Simulation summary

When TiSSe (P3̄m1, No. 164) (uniaxial strain ε = -1% along [11̄00]) is calculated with LDA, the theoretical band gap is 0.00 eV. When Ti₃La₂Na₂O₁₀ (I4/mmm, No. 139) is calculated with HSE06, the theoretical band gap is 3.63 eV. As measured, Ti3La2Na2O10 (I4/mmm) has a band gap of 3.5 eV (powder). We ran HSE06@PBE on Ge₂N₂O (Cmc2₁, No. 36) ((001) biaxial strain, ε = +1.6%) and found that its theoretical band gap is 4.11 eV. We ran HSEsol on MoSSe (P-3m1) and found that its theoretical band gap is 1.06 eV. Measurements on MoSSe (P3m1) find an optical gap of 1.78 eV (film, 1 layer, 0 K, photoluminescence of the neutral exciton). We ran WC on Hf3SiO8 (P-4m2) and found that its theoretical band gap is 1.89 eV. We ran LDA on cadmium(II) sulfide (P3m1, No. 156) and found that its theoretical band gap is 0.78 eV. Measurements on CdS (phase not stated) find a band gap of 2.42 eV (direct, bulk). We ran LDA on a 2D form of zinc(II) oxide and found that its theoretical band gap is 0.92 eV. When stannous oxide (Pmn2₁, No. 31) (uniaxial strain ε = -0.5% along [001]) is calculated with LDA, the theoretical band gap is 1.25 eV. Experiment gives unstrained SnO (P4/nmm) a band gap of 0.7 eV (indirect, optical absorption).